Computed values

compound; space group; case; experiment; functional; remark; result
SrCaNi2Ag2Si4; C222; -; -; mBEEF; -; E_form -0.31 eV per atom
tetragonal ScRhNi₂; #123; -; -; LDA; doubtful; E_form -0.49 eV per atom
macedonite (PTO); -; (100) biaxial strain, ε = +3%; unstrained PbTiO3 (P4mm): density 7.78 g/cm³ (ceramic); r2SCAN; -; "theoretical density 7.321 g/cc; mean nearest-neighbour distance 1.980 angstrom; shortest O nearest-neighbour distance 1.730 angstrom; longest O bond length in the first coordination shell 2.032 angstrom; out-of-plane strain ε⊥ for the (100) orientation -2.162 %"
tetragonal copper nitroprusside (FeCuC₅N₆O); -; (001) biaxial strain, ε = -2.4%; -; PBEsol; -; net spin moment 0.07 μB/atom
cubic LaPt₄Zn; #216; -; -; r2SCAN; -; "a-axis lattice constant 7.614 angstrom; theoretical density 14.82 g/cc; mean nearest-neighbour distance 2.833 angstrom"
tetragonal BaAgZnGa₂; #119; -; -; PBEsol; -; E_form -0.33 eV per atom
trigonal K₄Se₃S; #156; -; -; MACE-MPA-0 (machine-learned potential); without LO-TO splitting; top zone-centre optical mode 364 cm-1
SiSe; P-1; -; -; rVV10; -; "a-axis lattice constant 4.009 angstrom; unit cell dimension b 4.746 angstrom; unit cell dimension c 6.582 angstrom; theoretical density 3.372 g/cc; mean nearest-neighbour distance 2.343 angstrom; Si–neighbour distance averaged over the 4 closest atoms 2.366 angstrom"
tetragonal ZrTiPd; #129; (001) plane strained biaxially by +1.6%, remaining dimensions unchanged; -; PBEsol+SOC; -; electronic DOS in a window of about ±0.2 eV centered on the Fermi energy 0.870 states/eV per atom
trigonal SrRu₂O₆; #162; (0001) biaxial strain, ε = -3%; -; LDA; -; "strain energy 18.39 meV/atom; mean in-plane stress (negative in compression) -7.152 GPa"
monoclinic Al₄N₃P; #6; -; -; TPSS; -; calculated minimum vertical band gap 0.608 eV
monoclinic NaLiH₄O₂BrI; #6; pressurized to 8 GPa; -; r²SCAN+D3(BJ); -; atomic volume 12.2 Å^3/atom
monoclinic Hf₂TeSe; #7; -; -; PBEsol; -; "Hill-averaged shear modulus GH 63.47 GPa; polycrystalline Young's modulus (Hill) 162.7 GPa; maximum zone-centre vibrational frequency of the computational cell 226.0 cm-1; energy relative to the composition-weighted average of HfSe and HfTe in their I41md forms 61.61 meV/atom; Poisson's ratio νH in the Hill approximation 0.282; polycrystalline longitudinal elastic wave velocity vl 4.321 km/s"
orthorhombic TiRhPdCu; #47; -; -; PBEsol; -; "theoretical density 9.884 g/cc; mean nearest-neighbour distance 2.589 angstrom; a-axis lattice constant 3.501 angstrom; unit cell dimension b 3.815 angstrom; unit cell dimension c 4.035 angstrom; average Ti-site bond length (12 nearest neighbors) 2.679 angstrom"
tetragonal Ti₂VPt; #123; -; -; MACE-MPA-0 (machine-learned potential); without LO-TO splitting; top zone-centre optical mode 267 cm-1
Fe3Al; Fm-3m; +2.4% biaxial strain in the (111) plane; unstrained Fe3Al (Fm-3m): ordered moment 2.18 μB (for Fe, the larger of two Fe sites' moments); r²SCAN+SOC; -; "electronic DOS in a window of about ±0.2 eV centered on the Fermi energy 0.773 states/eV per atom; highest spin moment of any atom 2.650 μB; maximum absolute m_orb over all atomic sites 0.071 μB"
orthorhombic RhIr₃; #65; -; -; LDA; -; "electronic DOS in a window of about ±0.2 eV centered on the Fermi energy 1.006 states/eV per atom; mean Fermi speed 6.212 10⁵ m/s"
Cs2K2TiTe4; C222; -; -; LDA; -; "average ε∞ 3.521; orientationally averaged refractive index in the long-wavelength limit 1.876"
tetragonal LuGe₂TaO₈; #82; -; -; r²SCAN+D3(BJ)-ATM; doubtful; hole effective mass (harmonic mean over directions) 3.506 m_0
tetragonal MgSc₂Zr; #123; -; -; PET-MAD-S 1.6 (machine-learned potential); without LO-TO splitting; top zone-centre optical mode 220 cm-1
monoclinic La₂Pb₂SO₃Cl₂; #6; -; -; r2SCAN; -; E_form -2.30 eV per atom
hexagonal Na₃Sr₃AsSb₂; #189; pressurized to 3 GPa; -; r2SCAN; -; static dielectric constant 13.3
tetragonal LaRuRhP₂; #119; -; -; HSE03; -; atomic volume 17.6 Å^3/atom
hexagonal Cu₆ZnGa; #187; -; -; PET-MAD-S 1.6 (machine-learned potential); -; atomic volume 12.0 Å^3/atom
In2AlAs2Sb; Imm2; -; -; B3PW91; -; calculated Eg 0.93 eV
Ca2CuO3; Immm; +1% biaxial strain in the (100) plane; -; CHGNet 0.3.0 (machine-learned potential); -; "strain energy 2.041 meV/atom; mean in-plane stress (negative in compression) 2.496 GPa"
MgBeZnSe3; P3m1; +2.4% shear strain between [1-100] and [0001]; -; r2SCAN; -; "mean nearest-neighbour distance 2.364 angstrom; shortest Mg nearest-neighbour distance 2.497 angstrom; longest Mg bond length in the first coordination shell 2.561 angstrom"
tetragonal CaZnTa₂N₂O₄; #121; -; -; r²SCAN+D3(BJ); doubtful: the cell and its end members may not have kept one structure; energy relative to the composition-weighted average of CaTaNO₂ and ZnTaNO₂ in their I4/mcm forms -3.553 meV/atom
SrCu2SiTe4; I222; -; -; optB88-vdW; -; lowest zone-center optical phonon frequency (negative if imaginary) -40.72 cm-1
rhombohedral AlLaAg₂; #166; -; -; PBEsol; -; Debye characteristic temperature from elastic data 219.7 K
tetragonal CaCu₂SiP; #107; -; -; HISS; -; lowest zone-center optical phonon frequency (negative if imaginary) 109.3 cm-1
monoclinic K₂NiF₂Br₂; #12; -; -; HISS; without LO-TO splitting; top zone-centre optical mode 479 cm-1